Simulation summary

1. wurtzite CdTe (P63mc), +0.75% biaxial strain in the (11-20) plane: MS1 computed min. direct gap 0.881 eV; vs measured: CdTe (P63mc): band gap 1.47 eV (film, UV-Vis absorption)
2. Cs2KAlCl6 (Fm-3m), on the lattice of Cs2KScCl6: DFT-PBEsol computed min. direct gap 4.412 eV
3. B5N4P (Imm2): DFT-HSE06 computed min. direct gap 1.228 eV
4. CaMgO2 (R-3m), -2.4% (0001) biaxial strain, out-of-plane dimension fixed: r²SCANh computed min. direct gap 6.460 eV
5. SrMgPO4F (C2/c), on the lattice of CaMgPO4F: DFT (LDA) computed min. direct gap 5.915 eV
6. Sn3CdCaO8 (Cm), using the SrCaSn3O8 cell parameters: DFT-HSE06 computed min. direct gap 3.452 eV
7. Ti2ZrS3Se3 (P3m1): HSE06+D3(BJ) computed min. direct gap 0.787 eV
8. CdBaOS (P63mc): DFT-HSE06 computed min. direct gap 3.041 eV
9. AlN, under biaxial strain of -1.6% in the (11-20) plane: DFT-HSE06 computed min. direct gap 5.759 eV; vs measured: unstrained AlN (wurtzite, P63mc): band gap 6.2 eV (300 K, direct)
10. AlGaIn2As3P (Cm), under biaxial strain of -1% in the (001) plane: r²SCAN+SOC computed min. direct gap 0.904 eV
11. AuKNaP (Ama2): DFT-r2SCAN computed min. direct gap 1.192 eV
12. Ir2SbAsSe2 (P21), uniaxial strain ∥ [001]: -0.75%: DFT (LDA) computed min. direct gap 1.367 eV
13. Cs2SrCdBi2 (P-4m2), on the lattice of Cs2SrMgBi2: HSE12 computed min. direct gap 0.883 eV
14. Zn2MgTe3 (C2221), using the CdZn2Te3 cell parameters: DFT-HSE06 computed min. direct gap 2.410 eV
15. Al3GaIn3P7 (R3m): PBE0-1/3+SOC computed min. direct gap 3.004 eV
16. ZrS2 (R-3m), at 2 GPa: vdW-DF-C09 computed min. direct gap 1.241 eV